First-principles data

r2SCAN meta-GGA run on Mg-Rh-Ga compound MgRhGa in I4mm finished: optical absorption per unit volume of a small spherical particle in water between 400 and 700 nm = 15 μm²/μm³, optical absorption per unit volume of a small spherical particle in water between 700 and 1350 nm = 7.5 μm²/μm³
r2SCAN meta-GGA run on Nb-V-Pt compound Nb₂V₃Pt in P6₃/mmc (remark: metallic, and in good metals electrons carry most of the heat) finished: bulk modulus divided by modulus of rigidity = 2.41, longitudinal sound velocity = 5.94 km s⁻¹, transverse sound velocity = 3.07 km s⁻¹, mean sound speed = 3.44 km s⁻¹, Debye temperature θD = 412 K, amorphous limit of the lattice thermal conductivity = 1.1 W/(m·K)
r2SCAN meta-GGA run on Mo-Co-Ni compound MoCoNi₃ in Cm finished: average volume per atom = 11 Å3/atom
r2SCAN shifted to the HSE06 gap run on Na2Si3O7·H2O in P21/c finished: photon energy hν at the 1 per micron onset of direct absorption = 6.73 eV, theoretical absorption onset energy minus bandgap = 0.31 eV, photon energy hν at the 10 per micron onset of direct absorption = 8.27 eV, direct contribution to the absorption coefficient at 589 nm = 0.00 per μm, maximum theoretical PV efficiency for a 0.5-micrometer-thick absorber (direct absorption only) = 0.0 %
r2SCAN+U run on Ca₂CoPdO₅ (calcium cobalt palladium oxide) in Cmc2₁ finished: hole effective mass along the c axis = 3.8 m_e, hole eff. mass (a direction) = 10 m_e, hole effective mass along b = 12 m_e
r2SCAN+rVV10 run on RbAgRuBr₆ (rubidium silver ruthenium bromide) in C2 finished: largest spin magnetic moment in an atom-centered sphere = 1.28 Bohr magnetons
r2SCAN meta-GGA run on Ti-Au-In compound TiAu₆In₂ in C2/m finished: average volume per atom = 18 Å3/atom
r2SCAN meta-GGA run on RaPbZrTiO6 in P4mm finished: density-of-states mass of conduction electrons = 2.0 m_e, effective conduction band density of states (300 K) = 7.1e+19 cm^-3, splitting between the lowest and second-lowest conduction bands = 1.20 eV, hole effective mass mh* = 1.8 m_e, mdh* = 3.2 m_e, effective valence band density of states (300 K) = 1.5e+20 cm^-3
HSE06 hybrid DFT run on FeCrO₃ (iron chromium oxide) in R3̄ finished: theoretical minimum direct band gap = 2.82 eV [experiment: FeCrO3 (alloy, R-3c): band gap = 1.67 eV (diffuse reflectance at room temperature)]
r2SCAN meta-GGA run on Zr2MoAg in P4/mmm finished: formation energy per atom = -0.1 eV per atom
r2SCAN + SOC run on Fr2Pt3S4 in Fmmm finished: SOC-induced valence-band spin splitting = 0.00 meV, k-linear spin-splitting coefficient of the valence band = 0.00 eV Å, magnitude of the conduction-band spin splitting = 0.00 meV, conduction-band spin-splitting coefficient α = 0.00 eV Å
r2SCAN meta-GGA run on Pd-Pt-Ga compound Pd₂Pt₃Ga₂ in C2/m finished: ρλ figure of merit along the worst transport axis = 14.3 ×10⁻¹⁶ Ω m²
r2SCAN meta-GGA run on Pd₄SnTe (palladium tin telluride) in Cmcm finished: mean Pd Bader volume = 17.3 Å³, mean Sn Bader volume = 15.9 Å³, mean Te Bader volume = 22.1 Å³
r2SCAN meta-GGA run on ScGaO₃ (scandium gallium oxide) in R3̄ finished: pressure derivative of the band gap = 20.4 meV/GPa, theoretical volumetric deformation potential of the energy gap = -4.23 eV, theoretical slope of the minimum direct gap vs. ln(V/V0) = -4.11 eV, inverse volume compressibility = 208 GPa
r2SCAN meta-GGA run on B in Pnnm finished: average volume per atom = 7 Å3/atom [experiment: B (R-3m): volume = 7.87 Å³/atom (diffraction)]
r2SCAN+rVV10 run on Rb₂ZrCl₈ (rubidium zirconium chloride) in C2/m finished: m*h (6° off [101]) = 2.7 m_e, hole effective mass along b = 3.4 m_e, m*h (10° off [101̄]) = 14 m_e